revTPSS run on Ni3Fe3Sn2 (P-6m2) (remark: doubtful: it includes the strain energy of another functional's geometry) finished: formation energy = -0.11 eV per atom
rigid-ion Morse (force field) run on MgTi2O5 (Cmc21) (remark: doubtful: it relaxed to a cell whose proportions differ from the given one's by over 8%) finished: energy relative to the Cmcm structure = 1.65 meV/atom
r2SCAN run on TaReS2Se2 (P3m1) finished: density of states within about 0.2 eV of the Fermi level = 0.664 states/eV per atom
r2SCAN run on Mg2VCr2O8 (Cmce) finished: magnetic moment = 0.38 μB per atom
LAK run on SnReS4 (P-6m2) (remark: doubtful: it includes the strain energy of another functional's geometry) finished: formation energy = -0.18 eV per atom
WC run on Bi2AlFeO6 (R3) (remark: not the ground state; doubtful: it includes the strain energy of another functional's geometry) finished: formation energy = -1.69 eV per atom
PBEsol run on L12 TiPd3 (Pm-3m) finished: mean Fermi velocity = 2.535 10⁵ m/s
rSCAN run on W2S3Se (P3m1), -1% biaxial strain in the (0001) plane finished: theoretical band gap = 0.94 eV
PET-OMat-S (machine-learned potential) run on zinc-blende GaAs finished: shear modulus (Hill average) = 38.34 GPa, Young's modulus (Hill average) = 94.53 GPa, elastic constant C11 = 95.18 GPa, elastic constant C12 = 40.85 GPa, elastic constant C44 = 48.30 GPa; vs experimental value: shear modulus = 46.6 GPa, Young's modulus = 118 GPa, C11 = 118.77 GPa (zincblende, single crystal, 298 K, adiabatic), C12 = 53.8 GPa (zinc blende, 300 K), C44 = 59.4 GPa (zinc blende)
LDA run on Mn2Al2PbGe (P4mm) finished: volume = 15.7 Å³ per atom
PBEsol run on PdCo2Ni (P21/m), +2% (100) biaxial strain, out-of-plane dimension fixed finished: density of states within about 0.2 eV of the Fermi level = 1.023 states/eV per atom, spin polarisation near the Fermi level = -69.25 %, largest spin moment on one atom = 1.772 μB, energy relative to the unstrained cell = 13.80 meV/atom, mean in-plane stress, positive in tension = 9.221 GPa
PBE run on Ni2Ge (P63/mmc), at 10 GPa finished: density of states within about 0.2 eV of the Fermi level = 0.591 states/eV per atom
HSE06@PBE run on ordered W0.75Mo0.25Se1.5Te0.5 (Pmm2) finished: theoretical band gap = 1.16 eV
PBEsol run on argutite (GeO2), +1% (001) biaxial strain, out-of-plane dimension fixed finished: mean distance to the nearest neighbour = 1.890 Å, shortest distance from Ge to its first shell of neighbours = 1.890 Å, longest distance from Ge to its first shell of neighbours = 1.941 Å
PBEsol run on Sb2WO6 (Aea2), ε_biax = -2% in the (010) plane finished: hole mass (harmonic mean over directions) = 1.094 m_e, energy relative to the unstrained cell = 4.527 meV/atom, mean in-plane stress, positive in tension = -2.678 GPa
PBE+D3(BJ) run on ZrTe2 (P-3m1), ε_biax = -2% in the (0001) plane finished: density of states within about 0.2 eV of the Fermi level = 0.364 states/eV per atom, mean Fermi velocity = 5.867 10⁵ m/s, energy relative to the unstrained cell = 6.748 meV/atom, mean in-plane stress, positive in tension = -1.846 GPa
r2SCAN run on ordered Sn0.875Si0.125 (P3m1) finished: shear modulus (Hill average) = 27.06 GPa, Young's modulus (Hill average) = 67.86 GPa, elastic constant C11 = 84.08 GPa, elastic constant C12 = 30.78 GPa, elastic constant C13 = 21.61 GPa, elastic constant C33 = 97.22 GPa
PBEsol run on RbK5Cl6 (C2/m), ε_biax = +0.75% in the (100) plane finished: electron effective mass = 0.43 electron masses
PBEsol run on W2MoO9 (Cmmm), -0.75% uniaxial strain along [001] finished: lattice constant a = 7.411 Å, lattice constant b = 12.80 Å, lattice constant c = 3.774 Å, density = 5.634 g/cm³, mean distance to the nearest neighbour = 1.894 Å, shortest distance from O to its first shell of neighbours = 1.887 Å
PBEsol run on Eu3Pt4In4 (I-43m) finished: formation energy = -0.63 eV per atom
HSE06@PBE run on Rh2S3 (R-3c), at 6 GPa finished: theoretical band gap = 1.09 eV; vs experimental value: Rh2S3 (Pbcn) at ambient pressure: band gap = 0.8 eV (300 K, thermal activation)
optB88-vdW run on trigonal Te (P3121) finished: shear modulus (Hill average) = 15.05 GPa, Young's modulus (Hill average) = 37.59 GPa, elastic constant C11 = 35.01 GPa, elastic constant C12 = 10.10 GPa, elastic constant C13 = 23.56 GPa; vs experimental value: shear modulus = 16.7 GPa (polycrystal, 298 K), Young's modulus = 41 GPa, C11 = 32.57 GPa (single crystal), C12 = 9 GPa (single crystal, 293 K, ultrasonic), C13 = 25 GPa (trigonal, adiabatic)
PBEsol run on LaNi3 (R-3m), ε_biax = -0.5% in the (0001) plane finished: volume = 14.5 Å³ per atom; vs experimental value: unstrained LaNi3 (R-3m): volume = 15.56 Å³/atom (diffraction)
LDA run on wurtzite MgTe, Cmc2₁ starting structure finished: energy relative to the wurtzite structure = 0.00 meV/atom